Simulation summary

Calculations on orthorhombic NaAuSn intermetallic [Pnma] with a learned potential, at 300 K with vibrations, on a structure that the potential relaxed and DFT didn't yield a vibrationally corrected equilibrium volume at 300 K (machine learning interatomic potential) of 22.90 Å3/atom. When NaAuSn (Pnma) is measured, the volume is 22.83 Å³/atom (diffraction).

Calculations on orthorhombic lutetium disilicide [Cmcm] with r2SCAN, from the optical spectrum yield a free-carrier plasma frequency ωp of 5.53 eV.

With r2SCAN+rVV10, we obtain for triclinic CoSb2O3Br2 [P-1] a site magnetic moment (max.) of 2.48 Bohr magnetons, a μ_0M_s of 0.00 T and an energy of the lowest non-ferromagnetic order relative to the ferromagnetic state of -8 meV per magnetic atom.

Calculations on tetragonal YbRhIn5 intermetallic [P4/mmm] with DFT (r2SCAN) yield a room-temperature resistivity of 13.0 micro-ohm cm.

Calculations on tetragonal potassium barium aluminum telluride KBa2AlTe4 [I-42m] with DFT (r2SCAN) yield a formation enthalpy of -1.47 eV per atom.

Calculations on rhombohedral technetium platinum boride TcPtB [R-3m] with DFT (r2SCAN) yield a formation enthalpy of -0.30 eV per atom.

Calculations on CaZn4Se4S [Imm2] with hybrid DFT (HSE06) yield a formation enthalpy of -1.06 eV per atom.

With r2SCAN+rVV10, we obtain for cubic Pb4Te3S [Pm-3m] a net magnetization of 0.00 μB/atom.

With DFT (r2SCAN), we obtain for orthorhombic cesium sodium germanide Cs3NaGe4 [Cmcm] a formation enthalpy of -0.30 eV per atom.

With DFT (r2SCAN), we obtain for YHfNbH3 [P4/nmm] a ρ of 7.87 g/cm3, an energy relative to competing phases of 54 meV atom⁻¹, a cohesive energy per atom of 4.48 eV per atom and a density of states at the Fermi level of 0.42 per eV per atom.

With DFT (r2SCAN), we obtain for tetragonal mercuric fluoride [P42/mnm] an atomic volume of 16.7 Å3/atom. As measured, HgF2 (Fm-3m) has a volume of 14.17 Å³/atom (diffraction).

With r2SCAN+U, we obtain for tetragonal lithium manganese fluoride Li2MnF4 [I4/mmm] a formation enthalpy of -3.00 eV per atom.

With DFT (r2SCAN), we obtain for filled skutterudite ThRu4P12 a shear elastic modulus of 128 GPa and a Young's modulus E of 310 GPa.

Calculations on K2BeGeS4 [I-42m] with r2SCAN+rVV10 yield a formation enthalpy of -1.09 eV per atom.

With DFT (PBE), we obtain for triclinic LiLa2N4(N3) [P-1] an atomic volume of 15.5 Å3/atom.

Calculations on tetragonal SrMg2Ir2 intermetallic [I4/mmm] (wavelength: 633, thickness: 10) with DFT (r2SCAN) yield a lowest principal plasma energy of 1.06 eV, a second-largest principal plasma energy ħω_p as a fraction of the largest of 0.46, a power reflection coefficient at 633 nm of 54 %, a negative of the ratio of the real to the imaginary part of the permittivity at 633 nm of 0.00, a CIE L* of 79 and an a* of -1.